Sn(SeO3)2 (Pa-3): theory against experiment

Density
- calculated, r2SCAN meta-GGA: 4.44 g/cm³
- calculated, DFT (PBE): 4.23 g/cm³
- calculated, r²SCAN+rVV10: 4.57 g/cm³
- experiment: 4.534 g/cm³ (α, cubic, single crystal, calculated from X-ray cell)

Lattice constant a
- calculated, DFT (PBE): 8.364 Å
- calculated, r2SCAN meta-GGA: 8.231 Å
- experiment: 8.172 Å (single crystal, single-crystal X-ray diffraction)